Simulation summary

VFe (space group Pm-3m) by r²SCAN (remark: doubtful) -> net moment 0.38 μB/atom; vs experiment: net moment = 0.41 μB/atom (roughly)